{"formula": "Fe2PtAl3", "sg": "P4/mmm", "case": "+2% uniaxial strain along [100]", "xc": "PET-OMat-S (machine-learned potential)", "average volume per atom [Å³ per atom]": 12.7}
{"formula": "Ni6AgAl2", "sg": "Fmmm", "xc": "HSE06", "remark": "doubtful: it relaxed to a cell whose proportions differ from the given one's by over 8%", "average volume per atom [Å³ per atom]": 11.8}
{"formula": "Ta3VO8", "sg": "I-42m", "xc": "HISS", "average volume per atom [Å³ per atom]": 10.1}
{"formula": "L10 MnGa", "xc": "PBEsol", "remark": "not the ground state", "average volume per atom [Å³ per atom]": 12.8}
{"formula": "CsBe4P3", "sg": "P4/mmm", "xc": "r²SCAN", "average volume per atom [Å³ per atom]": 17.1}
{"formula": "LaY2RhPd2Sn3", "sg": "Amm2", "xc": "LDA", "average volume per atom [Å³ per atom]": 21.1}
{"formula": "Pb6STe5", "sg": "C2/m", "xc": "r²SCAN", "average volume per atom [Å³ per atom]": 33.4}
{"formula": "C2H5N3O3", "sg": "Cc", "case": "at 4 GPa", "experimental value": "C2H5N3O3 (Cc) at ambient pressure: volume 8.42 Å³/atom (77 K, diffraction)", "xc": "rVV10", "average volume per atom [Å³ per atom]": 7.3}
{"formula": "BaSrHgGe", "sg": "F-43m", "xc": "PBEsol", "average volume per atom [Å³ per atom]": 30.7}
{"formula": "Sc5Pt4Si", "sg": "P4/mmm", "xc": "PET-OMat-S (machine-learned potential)", "average volume per atom [Å³ per atom]": 18.1}
{"formula": "GaSe", "sg": "I4/mmm", "experimental value": "GaSe (P63/mmc): volume 24.24 Å³/atom (diffraction)", "xc": "MS0", "average volume per atom [Å³ per atom]": 20.4}
{"formula": "GaTaO4", "sg": "C2/m", "xc": "r²SCAN", "average volume per atom [Å³ per atom]": 12.5}
{"formula": "Pt7Pb", "sg": "Fm-3m", "case": "-1% biaxial strain in the (110) plane", "xc": "PBEsol", "average volume per atom [Å³ per atom]": 15.8}
{"formula": "Au7Pb", "sg": "Fm-3m", "xc": "WC", "average volume per atom [Å³ per atom]": 18.2}
{"formula": "SrAg2AlSe4", "sg": "I222", "xc": "r²SCAN", "average volume per atom [Å³ per atom]": 24.7}
{"formula": "Ni6Al5Si", "sg": "Cmmm", "xc": "HSE06", "average volume per atom [Å³ per atom]": 11.6}
{"formula": "Fe3AlInSi3", "sg": "P-1", "xc": "HSE06", "average volume per atom [Å³ per atom]": 12.6}
{"formula": "CaRuC", "sg": "P4/nmm", "xc": "PET-OMat-S (machine-learned potential)", "average volume per atom [Å³ per atom]": 19.1}
{"formula": "Ti10TaNb", "sg": "C2/m", "case": "+1.2% biaxial strain in the (001) plane", "xc": "r2SCAN+rVV10", "average volume per atom [Å³ per atom]": 17.4}
{"formula": "Ba4SO3", "sg": "P-43m", "xc": "r²SCAN", "average volume per atom [Å³ per atom]": 29.4}
{"formula": "V4TiSSe9", "sg": "P3m1", "xc": "r2SCAN+rVV10", "remark": "doubtful", "average volume per atom [Å³ per atom]": 20.5}
{"formula": "AlSeCl", "sg": "Pmmn", "case": "at 2 GPa", "xc": "PET-MAD-S 1.6+D3(BJ) (machine-learned potential)", "average volume per atom [Å³ per atom]": 20.3}
{"formula": "Ba6SSe3Te2", "sg": "C2/m", "case": "-2.4% biaxial strain in the (100) plane", "xc": "HSE06", "average volume per atom [Å³ per atom]": 36.7}
{"formula": "ZrMn6GaPb5", "sg": "P-6m2", "xc": "HSE12s", "remark": "not the ground state", "average volume per atom [Å³ per atom]": 22.3}